At the HSE06 hybrid DFT level, InGaAl₂N₄ (#6) shows a calculated least direct gap of 3.15 eV, a density of 5.19 g/cm³ and an energy above competing phases of 71 meV/atom.

At the HSE06 hybrid DFT level, Tl₂FeGaSe₄ (#121) shows a calculated least direct gap of 1.10 eV.

According to HSE06 hybrid DFT, NaCuSe (P63/mmc) has a calculated least direct gap of 1.22 eV.

According to r2SCAN meta-GGA, Li₂BaPb (#216) has a calculated least direct gap of 0.29 eV.

At the HSE06 hybrid DFT level, TlSbF₄ (#11) shows a calculated least direct gap of 5.32 eV, a density of 5.30 g/cm³ and an energy above competing phases of 14 meV/atom.

When PbI2 (P-3m1) is measured, the band gap is 2.4 eV (approximate). According to HSE06 hybrid DFT, 6R-lead iodide (#166) has a calculated least direct gap of 2.91 eV.

According to r2SCAN meta-GGA, lithium iron nitride (#72) has a calculated least direct gap of 1.81 eV.

According to HSE06 hybrid DFT, Ca2PbF6 (Immm) has a calculated least direct gap of 6.68 eV, a density of 4.96 g/cm³ and an energy above competing phases of 19 meV/atom.

At the HSE06 hybrid DFT level, K₂LiAuS₂ (#66) shows a calculated least direct gap of 3.51 eV.

At the HSE06 hybrid DFT level, GaAlTe₂ (#108) shows a calculated least direct gap of 0.65 eV.

According to r2SCAN+rVV10, MgAl₂Se₄ (#227) has a calculated least direct gap of 2.23 eV.

As measured, LaWN3 (R3c) has a smallest direct gap of 2.2 eV (powder). At the HSE06 hybrid DFT level, lanthanum tungsten nitride (#161) shows a calculated least direct gap of 2.26 eV.